When trigonal ScYCe2O6 [P3m1, trigonal] is calculated with DFT (PBEsol), the volume per atom is 13.5 Å^3/atom.

When rhombohedral GaCuPCl [R3m, rhombohedral] (+4.5% strain along [0001], no Poisson relaxation) is calculated with PET-MAD-S 1.6 (machine-learned potential), the frequency of the lowest Γ-point optical mode (negative values denote imaginary frequencies) is 34.92 cm^-1.

When cubic Mg3CTe [Pm-3m, cubic] ((001) biaxial strain, ε = +1.2%) is calculated with GW (G0W0@PBE), the theoretical minimum direct band gap is 1.103 eV.

In experiments on Tl3AsS3 (R3m), the volume is 26.41 Å³/atom (diffraction). We ran MACE-MPA-0 (machine-learned potential) on Tl3AsS3 [R3m] and found that its volume per atom is 28.7 Å^3/atom.

When orthorhombic TiZrMgO5 [Amm2, orthorhombic] (+1.5% shear deformation between [100] and [010]) is calculated with CHGNet 0.3.0 (machine-learned potential), the strain-induced change in total energy is 0.500 meV per atom and the shear stress is 0.829 GPa.

When hexagonal Co3Ti10Sb3 [P-62m, hexagonal] is calculated with DFT (PBE), the theoretical band gap on the k-point mesh, which may exceed the true gap (0 if below 0.1 eV) is 0.00 eV.

We ran DFT (PBE) on monoclinic Ta2HfC3 [C2/m, monoclinic] (-1.5% uniaxial strain parallel to [010]) and found that its distance from Hf to its farthest first-shell neighbor is 2.288 angstrom and its mean ε_trans is 0.345 %.

When beta-tin(IV) nitride [P63/m, hexagonal] ((0001) biaxial strain, ε = +2%) is calculated with PET-MAD-S 1.6 (machine-learned potential), the frequency of the lowest Γ-point optical mode (negative values denote imaginary frequencies) is 59.45 cm^-1.

We ran PET-MAD-S 1.6 (machine-learned potential) on trigonal GaAlZr10Sb6 [P-31m, trigonal] and found that its bulk elastic modulus is 102 GPa.

We ran DFT (PBE) on trigonal SnSi5C6 [P3m1, trigonal] and found that its hole effective mass mh* harmonically averaged over directions is 0.615 m₀.

We ran DFT (PBE) on orthorhombic ordered W0.2Mo0.8 [Fmmm, orthorhombic] (+2% biaxial strain in (001), no Poisson relaxation) and found that its near-Fermi-level density of states (DOS, window half-width ≈ 0.2 eV) is 0.617 states/eV per atom, its strain-induced change in total energy is 22.36 meV per atom and its average in-plane stress (tensile positive) is 11.13 GPa.

Experimentally, KBSi2O6 (P212121) at ambient pressure has a volume of 12.23 Å³/atom (diffraction). When lisitsynite (KBSi2O6) (under 4.5 GPa) is calculated with r2SCAN meta-GGA, the volume per atom is 11.5 Å^3/atom.

Experimentally, Ti (P63/mmc) has a Debye temperature of 415 K (α, A3). When alpha-Ti [P63/mmc] is calculated with MEAM (force field), the Debye temperature ΘD from the average sound velocity is 387.8 K.

When MgO (Fm-3m) is measured, the band gap is 7.8 eV (direct). We ran r2SCAN meta-GGA on SOD-magnesia and found that its theoretical band-gap energy is 3.38 eV.

We ran DFT (PBE) on ZrHf3O8 [Pmmm] and found that its theoretical minimum direct band gap is 3.710 eV.

We ran DFT-LDA on 1T-TiLiSe2 and found that its theoretical band-gap energy is 0.00 eV.